First-principles data

At the HSE06 hybrid DFT level, La4SnGe3 [No. 8] (ε_biax = -3% in the (010) plane) shows a N(E) within ~0.2 eV of E_F of 0.696 states/eV per atom, an elastic strain energy of 24.88 meV/atom and an average in-plane normal stress (+ tensile, − compressive) of -4.774 GPa.
According to r2SCAN meta-GGA, In4AlN5 [No. 44] (+2.4% axial strain in the [010] direction) has a wavenumber of the lowest-lying optical phonon at the Brillouin zone centre (negative if imaginary) of 84.71 cm⁻¹.
At the HSE06 hybrid DFT level, In3GaAsN2Sb [No. 8] (remark: doubtful: it includes the strain energy of another functional's geometry) shows an energy of mixing ΔE_mix (reference states: In3GaAs3Sb and In3GaN3Sb, both in space group Cm) of 2.969 meV/atom.
When Pt3In (Pm-3m) is measured, the volume is 15.86 Å³/atom (diffraction). At the r2SCAN+SOC level, L12 Pt3In [No. 221] shows a volume per atom of 16.2 Å^3/atom.
According to optB88-vdW, Cd4Zn4S7Se [No. 156] has an E_form of -0.83 eV/atom.
According to DFT-LDA, Ga3AlSb4 [No. 38] has an E_form of -0.12 eV/atom.
At the TM level, ScInAuAl [Pmmm] (on the lattice of ScInGaAl) (remark: doubtful) shows an average electron speed at the Fermi level of 6.805 10⁵ m/s.
According to GGA-PBEsol, CsRbThPbS4 [No. 10] has a relative permittivity ε_r (electronic contribution, averaged over directions) of 5.670 and a long-wavelength refractive index n_∞ averaged over polarisation directions of 2.381.
According to PET-MAD-S 1.6 (machine-learned potential), chalcopyrite zinc tin nitride (ε_biax = -1% in the (001) plane) has a volume per atom of 13.4 Å^3/atom.
At the HSE12 level, ScWV4 [F-43m] (remark: without LO-TO splitting) shows a maximum zone-center phonon frequency (no LO-TO splitting) of 265 cm⁻¹.
According to vdW-DF-cx, Ca2Zn3 [No. 164] has a N(E) within ~0.2 eV of E_F of 0.577 states/eV per atom.
According to PET-MAD-S 1.6 (machine-learned potential), Cs2TiSe3 [No. 63] (ε_biax = +1% in the (010) plane) (remark: without LO-TO splitting) has a maximum zone-center phonon frequency (no LO-TO splitting) of 350 cm⁻¹.
At the SG4 level, La3O4I [No. 123] (lattice fixed to that of La3O4At) shows a wavenumber of the lowest-lying optical phonon at the Brillouin zone centre (negative if imaginary) of 35.73 cm⁻¹, a relative permittivity ε_r (electronic contribution, averaged over directions) of 4.793, a long-wavelength refractive index n_∞ averaged over polarisation directions of 2.189 and a birefringence n_∥ − n_⊥ relative to the optic axis of -0.163.
According to GGA-PBEsol, Ca4TeSeF4 [Cmmm] (+1% biaxial strain in the (001) plane) has an elastic strain energy of 1.156 meV/atom and an average in-plane normal stress (+ tensile, − compressive) of 1.018 GPa.
At the r2SCAN+D4 level, Al6PAs5 [No. 21] shows a directionally averaged hole effective mass (harmonic mean) of 0.282 mₑ.
At the GGA-PBEsol level, ScInN2 [Pmmn] shows a polycrystalline shear wave velocity of 4.173 km s⁻¹ and a Debye temperature derived from elastic moduli of 604.7 K.